First-principles data

* Li3NbV2Co3Al3 (Imm2): r²SCAN (remark: doubtful) directionally averaged hole effective mass (harmonic mean) 0.426 m_0
* SrCa2PbTe2Se2 (P2/m): AM05 enthalpy of mixing ΔH_mix from the P2/m end members SrCa2PbTe4 and SrCa2PbSe4 50.48 meV atom⁻¹
* HfZr2SiO8 (I-42m, #121), at p = 15 GPa: r²SCAN volume change -5.555 %
* CdPb3Se3Te (R3m, #160): mBEEF atomic volume 34.5 A^3/atom
* In2GaAlO6 (P-6m2, #187): PET-OMAD-S (machine-learned potential) atomic volume 11.3 A^3/atom
* MgZrCo (Cmcm, #63), at p = 6 GPa: LDA density of electronic states g(E) within roughly 0.2 eV on either side of the Fermi level 0.609 states/eV per atom
* TiWS2Te2 (P3m1, #156): LDA density of electronic states g(E) within roughly 0.2 eV on either side of the Fermi level 0.411 states/eV per atom
* Ni2CuAl4 (I4/mmm, #139): HSE06 atomic volume 13.5 A^3/atom
* ZnSnP2 (P-4m2, #115): PBEsol on HSE06 bands with spin–orbit coupling (remark: doubtful) hole mobility within the (001) plane at 300 K 241.6 cm²/(V s), c-axis hole mobility at 300 K 231.8 cm²/(V s), μp (∥ strained plane, avg., 300 K) 241.6 cm²/(V s), out-of-plane hole mobility at 300 K (normal to the strain plane) 231.8 cm²/(V s); vs measured: ZnSnP2 (I-42d): hole mobility 55 cm²/(V s) (295 K); ZnSnP2 (phase not stated): hole mobility 55 cm²/(V s) (5e+16 carriers per cm³, p-type)
* MgZn5Te6 (Pmm2): GLLB-SC computed bandgap energy 2.19 eV
* Sr2ZnO2Br2 (C2/m), -0.5% biaxial strain in the (100) plane: r²SCAN elastic strain energy 0.234 meV atom⁻¹, mean biaxial stress (tension positive) -0.343 GPa
* MgZn3S4 (Pm, #6): PBEsol lowest ω_opt(Γ) (< 0 if imaginary) 65.71 1/cm, mean electronic dielectric constant ε∞ 5.522, directionally averaged long-wavelength refractive index 2.350
* zinc-blende BP (F-43m): DD-RSH-CAM computed bandgap energy 1.95 eV; vs measured: band gap 2.0 eV (298 K)
* Sr2Ir2GaSi (P4mm): PET-OMAD-S (machine-learned potential) ΔEf -0.63 eV/atom
* Sn4PbS2Se3 (Imm2, #44), at p = 1 GPa: PBEsol (remark: without LO-TO splitting) top zone-centre optical mode 196 1/cm
* ZrTi3Pd2 (Amm2): LDA (VWN) computed bandgap energy 0.00 eV